When manganese iron germanide (MnFeGe) (Pmmn) is calculated with rev-vdW-DF2+SOC, the electronic DOS in a window of about ±0.2 eV centered on the Fermi energy is 0.611 states/eV per atom, the max. atomic spin moment ms is 2.833 μ_B and the maximum on-site orbital magnetic moment (absolute value) is 0.066 μ_B.

When unstrained MnO2 (P42/mnm) is measured, the ordered moment is 2.34 μB (for Mn). When β-MnO₂ (ε_biax = -0.75% in the (001) plane) is calculated with PBEsol, the electronic DOS in a window of about ±0.2 eV centered on the Fermi energy is 0.236 states/eV per atom, the max. atomic spin moment ms is 2.130 μ_B, the E_strain is 1.414 meV/atom and the direction-averaged in-plane stress σip (positive for tension) is -3.455 GPa.

We ran MS-PBEl on ZrTiPd2 (P4/mmm) (-1% biaxial strain in the (001) plane) and found that its electronic DOS in a window of about ±0.2 eV centered on the Fermi energy is 0.820 states/eV per atom, its average electron speed at the Fermi level is 4.101 10⁵ m/s, its E_strain is 2.257 meV/atom and its direction-averaged in-plane stress σip (positive for tension) is -2.138 GPa.

We ran PBEsol on a two-dimensional crystal of zirconium telluride (ZrTe₂) and found that its electronic DOS in a window of about ±0.2 eV centered on the Fermi energy is 0.350 states/eV per atom and its mean 2D Young's modulus is 44.77 N/m.

When Ir5CuAl4 (P4/mmm) is calculated with PBEsol, the electronic DOS in a window of about ±0.2 eV centered on the Fermi energy is 0.282 states/eV per atom.

We ran PBEsol on lead telluride (PbTe₂) (I4/mcm) and found that its electronic DOS in a window of about ±0.2 eV centered on the Fermi energy is 0.173 states/eV per atom, its polycrystalline shear modulus in the Voigt-Reuss-Hill approximation is 17.62 GPa, its modulus of elasticity (Hill average) is 46.71 GPa, its elastic stiffness c11 is 63.72 GPa, its elastic stiffness c12 is 48.48 GPa and its elastic stiffness c13 is 32.64 GPa.

We ran LDA on Pt₂In intermetallic (P6₃/mmc) (ε_biax = +1% in the (0001) plane) and found that its electronic DOS in a window of about ±0.2 eV centered on the Fermi energy is 0.347 states/eV per atom.

When L10 AuCu (uniaxial strain ε = +0.8% along [110]) is calculated with WC, the electronic DOS in a window of about ±0.2 eV centered on the Fermi energy is 0.305 states/eV per atom, the E_strain is 0.192 meV/atom and the longitudinal stress in uniaxial tension (+) or compression (−) is 0.644 GPa.